At the PET-OMat-S (machine-learned potential) level, the (10-10) facet of Sc3AgAl3Ge2 [P-62m, no. 189] (17.5 Å film) shows a specific surface energy of 1.09 J/m2.

According to TASK, the point defect Pb_Si in low cristobalite (silica) (1 in 8) has a calculated maximum gap around the Fermi energy of 5.561 eV and a calculated HOMO-LUMO gap of 3.602 eV. In experiments on SiO2 (P3221), the optical gap is 8.5 eV (the onset of absorption, not the exciton's peak, at 80 K, by optical absorption, on a single crystal).

At the HSE06 hybrid DFT level, the (11-20) facet of ordered Ga0.2Al0.8P0.4As0.6 [R3m, no. 160] (7.9 Å film) shows a specific surface energy of 0.83 J/m2.

At the HISS level, K3ScTa2O9 [P-3m1, no. 164] shows a DOS near E_F (about ±0.4 eV) of 0.450 states/eV per atom.

At the MACE-MPA-0 (machine-learned potential) level, ZrSnGeSiO8 [P1, no. 1] shows an average volume per atom of 20.6 A^3/atom.

According to DFT (PBEsol), Ba2SrAl2As4 [C2/m, no. 12] has a formation enthalpy of -0.96 eV/atom.

According to r2SCAN meta-GGA, Pb substituting for Al in La6Al2NO [Fm-3m] (1 in 8) has a DOS near E_F (about ±0.4 eV) of 0.524 states/eV per atom.

According to r2SCAN meta-GGA, the (10-11) surface of W6Ag [R-3] (7.8 Å film) has a DOS near E_F (about ±0.2 eV) of 0.819 states/eV per atom.

According to r2SCAN+D3(BJ)+SOC, the (11-20) surface of BaPd2Ge [P63/mmc] (10.9 Å film) (remark: doubtful: it includes the strain energy of another functional's geometry) has a specific surface energy of 1.07 J/m2.

According to HSE06 hybrid DFT, the (110) surface of Pb7S2Se2Te3 [P-1] (8.5 Å film) has a calculated direct band gap of 1.432 eV.

According to HSE06 hybrid DFT, the point defect Te_Sc in Sc4C3 [I-43d, no. 220] (1 in 16) (remark: doubtful: it includes the strain energy of another functional's geometry) has a substitution energy of 5.06 eV.

At the r2SCAN meta-GGA level, the (010) facet of ZnVO3 [Cmcm, no. 63] (5.1 Å film) shows a net magnetization of 0.20 Bohr magnetons per atom.

At the r2SCAN+SOC level, YPd2Si [Pnma, no. 62] (remark: doubtful: it includes the strain energy of another functional's geometry) shows a formation enthalpy of -1.02 eV/atom.

According to r2SCAN+SOC, the (001) facet of CuSn2 [Pnma, no. 62] (5.9 Å film) has a DOS near E_F (about ±0.2 eV) of 0.440 states/eV per atom.

According to r2SCAN+SOC, the (010) facet of Pb2CdSeTe2 [Imm2, no. 44] (9.3 Å film) (remark: doubtful: it includes the strain energy of another functional's geometry) has a specific surface energy of 0.22 J/m2.

According to r2SCAN meta-GGA, the point defect Ge_Ga in SrGaSiH [P3m1, no. 156] (1 in 9) (remark: doubtful) has a mean distance between the dopant and the closest atom of 1.706 angstrom.

According to r2SCAN+D3(BJ), the neutral point defect Hf_Te (site 2 of 3) in ordered HfS0.5Te1.5 [C2/m, no. 12] (36-atom cell) has a mean outward displacement of first-shell atoms from the defect site of 0.035 angstrom and a largest host-atom relaxation distance of 0.351 angstrom.

At the r2SCAN+rVV10 level, the neutral point defect H_i in La3Y5S8 [R-3m, no. 166] (32-atom cell, from the pure elements) shows an energy of formation of -0.12 eV.

According to HSE06 hybrid DFT, Fe9Ge [C2/m, no. 12] has a DOS near E_F (about ±0.2 eV) of 0.426 states/eV per atom, a spin polarisation near the Fermi level of -47.66 % and a maximum spin magnetic moment on a single atom of 2.967 μ_B.

According to r2SCAN+SOC, the (110) facet of NbWMo3 [I4mm, no. 107] (4.5 Å film) has a DOS near E_F (about ±0.2 eV) of 1.028 states/eV per atom.

At the r2SCAN meta-GGA level, the (010) facet of CsK2Cl3 [Immm, no. 71] (6.6 Å film) shows an electron affinity χ of 0.69 eV.

According to MACE-MPA-0 (machine-learned potential), the neutral point defect V_Ru (site 2 of 2) in Ru3CoRh2Al6 [Cmmm, no. 65] (36-atom cell, from the pure elements) has an energy of formation of 1.65 eV.

At the DFT (PBEsol) level, Ta5MoN6 [P-6, no. 174] shows a bulk modulus B_0 of 325 GPa.

At the r2SCAN+D3(BJ) level, the point defect Al_In (site 5 of 5) in ordered In0.625Ga0.375Te0.125Se0.875 [P3m1, no. 156] (1 in 15) shows a substitution energy of -0.40 eV.